Calculated properties

compound	symmetry	method	volume [Å^3/atom]	lab value
Zr₄CoNi intermetallic	Cmme, no. 67	r2SCAN	18.3	-
PtZn₄Ag₄ intermetallic	Cm, no. 8	HSE06	16.0	-
YTaNbGe₂ (yttrium tantalum niobium germanide)	F222, no. 22	PET-OMAD-S (machine-learned potential)	19.0	-
Co3 Ge2 Ru3 Si1	P6̄2m, no. 189	PBEsol	12.5	-
Li₂CdCoN₂ (lithium cadmium cobalt nitride)	Cm, no. 8	SOGGA	10.9	-
BaAg₂Sn₂ intermetallic	I4/mmm, no. 139	PET-MAD-S 1.6 (machine-learned potential)	27.2	volume 26.26 Å³/atom (diffraction)
Ca₂RhIn₃ intermetallic	P6₃/mmc, no. 194	r2SCAN	23.3	-
Ge5 S5 Se1	P1, no. 1	PBEsol	19.6	-
BeCu2GeSe4	Amm2	r2SCAN	20.4	-
Cu2 S2 Se1 Sn1	Cmc2₁, no. 36	PET-OMAD-S (machine-learned potential)	20.5	-
Y₃AgCu₂ intermetallic	P4/mmm, no. 123	r2SCAN	21.8	-
MgAg₅Ga₆ intermetallic	C2/m, no. 12	PBEsol	16.9	-
CuAuLi₈ intermetallic	I4₁/a, no. 88	r2SCAN+SOC	15.9	-
Ac₂Cu₂O₅ (actinium copper oxide)	C2/m, no. 12	r2SCAN	15.3	-
Fe₂CoRu₅Ga₈ intermetallic	I4/mmm, no. 139	PBEsol	12.8	-
Nb₂V₃Tl intermetallic	Amm2, no. 38	r2SCAN	16.5	-
Ti₃Fe₂Ru₄Si₃ (titanium iron ruthenium silicide)	Imm2, no. 44	SevenNet-l3i5 (machine-learned potential)	13.0	-
C1 K1 N1 Se1	P2₁/c, no. 14	PET-MAD-S 1.6 (machine-learned potential)	24.7	-
Cd1 Ni1 Pd2 Pt1 Sc2 Zn1	I2₁2₁2₁, no. 24	r2SCAN	15.9	-
Br1 H2 Hg1 N1	Pmma, no. 51	rev-vdW-DF2	16.7	-
Br2 Sb2 Se1 Te1	Pm, no. 6	rVV10	32.3	-
thallous oxide (Tl₂O)	R3̄m, no. 166	rev-vdW-DF2	23.3	volume 22.51 Å³/atom (diffraction)
MoCrC (molybdenum chromium carbide)	P3m1, no. 156	r2SCAN	11.2	-
Ca4NiS6	R-3c	r2SCAN	21.0	-